| compound | symmetry | system | theory | mean atomic volume [A^3/atom] | experiment |
|---|---|---|---|---|---|
| ZnHfO₃ | No. 148 | - | DFT-r2SCAN | 11 | - |
| Y₄SnPTe₂ | No. 10 | P2/m order with 46% unlike pairs | MACE-MPA-0 (machine-learned potential) | 28 | - |
| ordered W₀.₂₅Mo₀.₇₅S₀.₅SeTe₀.₅ | No. 156 | - | rev-vdW-DF2 | 21 | - |
| BaCuSO | No. 47 | +0.75% uniaxial strain along [001] | DFT-PBEsol | 20 | - |
| Hf₂TiW₃C₂ | No. 156 | - | PET-OMat-S (machine-learned potential) | 15 | - |
| urea phase I (CH₄N₂O) | - | at 4 GPa | CHGNet 0.3.0+D3(BJ) (machine-learned potential) | 8 | CH4N2O (P-421m) at ambient pressure: volume = 9.11 Å³/atom (293 K, diffraction) |
| MgTaRu₂ | No. 225 | - | DFT-PBEsol | 15 | - |
| caesium tin bromide | No. 127 | -1.5% biaxial strain in the (001) plane | DFT-r2SCAN | 38 | - |
| Pt₂Ga | No. 194 | - | r2SCAN+SOC | 15 | Pt2Ga (Pmma): volume = 14.74 Å³/atom (diffraction) |
| YCr₂Si₂ | No. 139 | +2% biaxial strain in the (001) plane | AM05 | 16 | - |
| YB6 | Pm-3m | - | DFT (LDA) | 9 | - |
| Sc₅Ag₄Cd | No. 123 | - | MACE-MPA-0 (machine-learned potential) | 21 | - |
| tungsten monophosphide | No. 109 | - | MACE-MPA-0 (machine-learned potential) | 14 | WP (Pnma): volume = 14.39 Å³/atom (diffraction) |
| TaZnAl₂ | No. 139 | - | HSE12s | 16 | - |
| Cr2Pd3Pt5 | Pm | spins ferromagnetic | DFT-r2SCAN | 15 | - |
| ordered Hf₁.₅Ti₁.₅Ir | No. 155 | - | HISS | 17 | - |